Computed values

According to HSE06, ScAl2CNO (R-3m) (+1.5% uniaxial strain along [11-20]) has a calculated E_g of 1.03 eV.
At the r²SCAN level, K₂Li₂Cd₂Se₃S (C2) shows a formation enthalpy of -1.20 eV atom⁻¹.
At the r²SCAN+D3(BJ) level, Al4NAs3 (Pmm2) shows an average DOS within approximately ±0.2 eV of the Fermi level of 0.021 states/eV per atom.
According to r²SCAN, KAgZnSeS (P1̄) has a formation enthalpy of -0.85 eV atom⁻¹.
According to LDA, orthorhombic Cu₂GeSe₃ (Imm2) (+1% biaxial strain parallel to (010), zero out-of-plane strain) has an average DOS within approximately ±0.2 eV of the Fermi level of 0.168 states/eV per atom.
According to r²SCAN, Pd₅Sn (C2/m) (biaxial ε_∥ = +3%, (010) plane) has a calculated E_g of 0.00 eV.
At the r²SCAN level, CdZn₄S₂Te₃ (R3m) (biaxial ε_∥ = +1.6%, (101̄0) plane) shows a softest optical mode frequency at q = 0 (negative if unstable) of 28.86 cm-1.
According to PBEsol, BaSrZnCd₃Al₂Si₂ (P1) has an aggregate compressional wave velocity V_P of 4.530 km s⁻¹, an isotropic aggregate V_S of 2.727 km s⁻¹ and a Debye temperature (elastic) of 319.0 K.
According to PBEsol, CsK₂Nb₃O₉ (P3m1) has an electron effective mass m* of 1.02 m0.
At the HISS level, Rb2P2SO5 (Imm2) shows a calculated lowest direct band-gap energy E_dir of 6.244 eV.
At the r²SCAN level, rhombohedral BaBiO₃ (uniaxial strain ∥ [0001]: +1.6%) shows a calculated E_g of 0.34 eV.
At the PBEsol level, HgIn₂PbCl₄ (C2/m) shows a volume of 28.3 Å^3/atom.
According to B3LYP, Ag2ZnGeSe3S (Cm) (remark: doubtful: it includes the strain energy of another functional's geometry) has a mixing enthalpy with respect to I4̄2m Ag₂ZnGeS₄ and I4̄2m Ag₂ZnGeSe₄ of 3.904 meV per atom.
According to PBEsol, orthorhombic CdP₂ (uniaxial strain ∥ [010]: -1.5%) (remark: without LO-TO splitting) has a highest optical phonon frequency at Γ of 461 cm-1. Experimentally, unstrained CdP2 (P43212) has a highest zone-centre phonon of 465.7 cm⁻¹ (single crystal, infrared reflectance).
According to HSE06, In3Al2Sb3As2 (R3m) has a volume of 30.0 Å^3/atom.
According to r²SCAN, Ba₂Cu₂Cd₂S₅ (C2/m) (uniaxial strain ∥ [001]: +2%) has an a-axis lattice constant of 14.71 Å, a b of 4.092 Å, a lattice constant c of 9.390 Å, a crystal density of 5.077 g/cm3, a mean nearest-neighbour distance of 2.529 Å and a d_min(Cu–first shell) of 2.286 Å.
At the rVV10 level, BiScO3 (R-3) shows a calculated lowest direct band-gap energy E_dir of 1.983 eV.
At the r²SCAN+rVV10 level, Ni₂PdSe₄ (Cmmm) shows an average DOS within approximately ±0.4 eV of the Fermi level of 0.619 states/eV per atom.
At the r²SCAN level, InGaO₃ II (biaxial ε_∥ = -0.8%, (112̄0) plane) (remark: without LO-TO splitting) shows a highest optical phonon frequency at Γ of 689 cm-1.
At the r²SCAN+D3(BJ) level, Cs₂Rb₂AuIBr₂ (Cmmm) shows a highest Γ-point phonon frequency of the simulation cell of 87.34 cm-1.
At the B1WC level, wurtzite-stannite Ag₂ZnSiS₄ (+2% biaxial strain parallel to (001), zero out-of-plane strain) shows a calculated E_g of 2.34 eV. When unstrained Ag2ZnSiS4 (monoclinic, Pc) is measured, the band gap is 3.28 eV (direct).
At the PBEsol level, Ta₂Ru₂CN (Pm) shows a resistivity ρ at 300 K of 111.6 uOhm cm.
According to PBEsol, K₂AgSbO₄ (I4̄) (biaxial ε_∥ = +2%, (001) plane) has a volume of 18.3 Å^3/atom.
At the PBEsol level, Rh3Pd3Zn3InGa2 (Cmm2) shows a compression modulus of 179 GPa.